compound, symmetry, experimental value, method, volume [Å³ per atom]
ZnSnSbAs, Cc, -, r2SCANh, 28.1
CeCu2Sn2, P4/nmm, -, r²SCAN, 21.1
Hf7WO16, Fm-3m, -, r²SCAN, 10.7
Ba3Sb2S7, P1, -, r2SCAN+rVV10, 30.8
Ga2Ge2O7, C2/c, -, r²SCAN, 12.1
Cu2CdO4, I41/a, -, r²SCAN, 10.7
(NO2)8BiSb7F48, Immm, -, optB86b-vdW, 13.8
ZnBeGe2N4, I-4, -, MS2, 10.2
Zr2BeSi, P21/m, -, r²SCAN, 17.0
Ag8Al7BO16, P1, -, r2SCANh, 12.2
Zr10Al6O, P-31m, -, r²SCAN, 19.4
Pt5Be3, P4/mmm, -, r²SCAN, 12.3
YHf3N4, Pm-3m, -, r2SCAN+rVV10, 12.1
Ti8CN7, Fm-3m, -, r²SCAN, 9.6
luzonite Ga3AlAs4, P-43m, -, r²SCAN, 22.8
CsSbS2, P21/c, volume = 32.64 Å³/atom (diffraction), r2SCAN+rVV10, 32.2
Hf2BeAl3, R-3m, -, r²SCAN, 16.0
Ni2Te4I, R-3m, -, r2SCAN+rVV10, 24.4
Sc2Ni2Sn, P4/mbm, volume = 17.00 Å³/atom (diffraction), r²SCAN, 16.8
PdTe5, P2/m, -, r2SCAN+rVV10, 28.6
Bi7RhGe8Te20, P3m1, -, r2SCAN+D4, 30.8
Ca5Sn2As6, Pbam, -, r²SCAN, 25.8
Gd4Te7, P2, -, r²SCAN, 30.8
ZrAl3-type Pd3In, I4/mmm, -, r²SCAN, 16.0